{"formula": "ordered Cd0.75Hg0.25Te", "sg": "No. 215", "xc": "DFT-PBEsol", "elastic Debye temperature θ_D [K]": 152.3}
{"formula": "ordered Ge0.5Sn2.5N4", "sg": "No. 216", "xc": "HSE06@PBE", "calculated maximum gap around the Fermi energy [eV]": 1.498, "calculated energy gap between occupied and unoccupied states [eV]": 1.498}
{"formula": "ordered Ga0.6Al0.4As0.8Sb0.2", "sg": "No. 160", "case": "(11-20) facet, 4.1 Å film", "xc": "DFT-PBEsol", "mean distance to the closest neighbouring atom [Å]": 2.425, "slab thickness d between the centres of the outermost atoms [Å]": 3.052, "shortest interatomic contact [Å]": 2.397}
{"formula": "C1 Si3", "case": "film, in (11-20) orientation,, about 8 Å thick", "xc": "DFT-PBEsol", "density of states within about 0.2 eV of the Fermi energy [states/eV per atom]": 0.293}
{"formula": "ordered Zr0.5Hf0.5Se2", "sg": "No. 119", "xc": "DFT-PBEsol", "enthalpy of formation [eV/atom]": -1.18}
{"formula": "GST124 (GeSb2Te4)", "sg": "No. 166", "case": "(10-11) facet, 3.7 Å film", "xc": "DFT-PBE", "density of states within about 0.2 eV of the Fermi energy [states/eV per atom]": 0.523}
{"formula": "O8 Sn1 Ti3", "sg": "No. 148", "xc": "DFT-r2SCAN", "remark": "doubtful: it includes the strain energy of another functional's geometry", "enthalpy of formation [eV/atom]": -2.81}
{"formula": "YCo2Ge2", "sg": "I4/mmm", "case": "(100) surface, 7.8 Å film", "xc": "DFT-PBE", "density of states within about 0.2 eV of the Fermi energy [states/eV per atom]": 0.836}
{"formula": "TiWCS", "sg": "P-6m2", "case": "neutral W vacancy, 32-atom cell", "xc": "vdW-DF2", "density of states within about 0.4 eV of the Fermi energy [states/eV per atom]": 0.426}
{"formula": "ordered AlP0.5As0.5", "sg": "No. 31", "xc": "AM05", "remark": "doubtful", "electron band mass [m_0]": 0.32}
{"formula": "rock salt indium nitride", "case": "substitutional Mn impurity at the In site (MnIn), 1 in 16", "xc": "DFT-PBE", "substitution energy [eV]": 0.07}
{"formula": "dhcp aluminum", "xc": "DFT-r2SCAN", "density of states within about 0.2 eV of the Fermi energy [states/eV per atom]": 0.376, "mean Fermi velocity ⟨v_F⟩ [10⁵ m/s]": 13.58}
{"formula": "FeB-type lanthanum monosilicide", "case": "(010) facet, 8.0 Å film", "xc": "DFT-r2SCAN", "workfunction [eV]": 2.81}
{"formula": "alpha-silver(II) fluoride", "case": "two-dimensional crystal, 2 layers", "xc": "PBE+D3(BJ)", "mean distance to the closest neighbouring atom [Å]": 2.085, "geometric thickness (center to center of the outermost atoms) [Å]": 4.553, "mean interlayer spacing ⟨d⟩ [Å]": 3.059}
{"formula": "cubic strontium disilicide", "case": "(001) facet, 8.1 Å film", "xc": "optB86b-vdW", "remark": "doubtful: it includes the strain energy of another functional's geometry", "surface energy [J/m^2]": 1.04}
{"formula": "ordered Hf0.5Ti0.5SnO4", "sg": "No. 44", "xc": "DFT-r2SCAN", "hole eff. mass (directional harmonic avg.) [m_0]": 1.708, "alloy formation enthalpy from the Immm parent compounds HfTi3O8 and HfSn3O8 [meV per atom]": 24.66}
{"formula": "orthorhombic PtSi", "sg": "Pnma", "case": "In substituting for Si, 12.5% In", "xc": "optB88-vdW", "density of states within about 0.4 eV of the Fermi energy [states/eV per atom]": 0.223}
{"formula": "Al4 Ni2 Ta1 Ti1", "sg": "No. 25", "xc": "RPBE", "volume [A^3/atom]": 15.0}
{"formula": "Ge3 Si11", "sg": "No. 8", "case": "neutral Ge-site vacancy (VGe) (site 2 of 3), 56-atom cell, Ge-rich", "xc": "r2SCAN+rVV10", "remark": "doubtful: it includes the strain energy of another functional's geometry", "E_f [eV]": 3.82}
{"formula": "ordered Ta0.25Nb0.75N", "sg": "No. 44", "case": "(100) facet, 7.3 Å film", "xc": "DFT-r2SCAN", "workfunction [eV]": 4.26}
{"formula": "nevskite (bismuth monoselenide)", "case": "substitutional Pb impurity at the Bi site (PbBi) (site 3 of 3), 16.7% Pb", "xc": "PBE+D3(BJ)", "calculated energy gap between occupied and unoccupied states [eV]": 0.000}
{"formula": "Al3 Cu1", "sg": "No. 164", "case": "(10-10) facet, 7.3 Å film", "xc": "DFT-PBEsol", "workfunction [eV]": 3.95}
{"formula": "NiSi2", "sg": "Fm-3m", "case": "(111) surface, 15.6 Å film", "xc": "DFT-PBEsol", "surface energy [J/m^2]": 1.22}
{"formula": "Al2 Cu1", "sg": "No. 71", "xc": "PET-MAD-S 1.6 (machine-learned potential)", "volume [A^3/atom]": 14.2, "measured": "Al2 Cu1 (I4/mcm): volume = 14.96 Å³/atom (diffraction)"}
{"formula": "HfTaNbC3", "sg": "P3m1", "case": "Sc substituting for Ta, 1 in 4", "xc": "optB88-vdW", "density of states within about 0.4 eV of the Fermi energy [states/eV per atom]": 0.263}
{"formula": "CdTiPAs", "sg": "R3m", "xc": "DFT-PBEsol", "enthalpy of formation [eV/atom]": -0.16}
{"formula": "ordered Mg0.25Cd0.25Zn0.5O", "sg": "No. 156", "case": "(11-20) facet, 6.6 Å film", "xc": "MACE-MPA-0 (machine-learned potential)", "surface energy [J/m^2]": 0.83}
{"formula": "rock salt germanium carbide", "case": "substitutional N impurity at the C site (NC), 1 in 16", "xc": "DFT-r2SCAN", "lattice constant a [Å]": 4.337, "⟨d⟩ from the doped site to its 6 NNs [Å]": 2.183, "relative change in volume per atom [%]": -0.458}
{"formula": "ordered In0.5Ga0.5P0.5As0.5", "sg": "No. 160", "case": "neutral antisite As on the In sublattice (AsIn), under -0.75% of biaxial strain in the (0001) plane (on the ordered crystal's own axes), 28-atom cell", "xc": "PBE0@PBE", "calculated maximum gap around the Fermi energy [eV]": 1.012, "calculated energy gap between occupied and unoccupied states [eV]": 1.012}
{"formula": "As1 In6 P3 Sb2", "sg": "No. 156", "case": "neutral antisite Sb on the P sublattice (SbP) (site 2 of 3), 36-atom cell", "xc": "DFT-PBE", "mean outward displacement of first-shell atoms from the defect site [Å]": 0.200, "maximum atomic displacement in the host lattice [Å]": 0.244}
{"formula": "Ge1 Si1 W1", "sg": "No. 107", "case": "(110) facet, 4.6 Å film", "xc": "DFT-PBE", "remark": "doubtful: it includes the strain energy of another functional's geometry", "surface energy [J/m^2]": 1.84}
{"formula": "MgTaNbO6", "sg": "P-421m", "xc": "MACE-MPA-0 (machine-learned potential)", "min. optical phonon freq. at Γ (imag. as negative) [cm-1]": -69.54}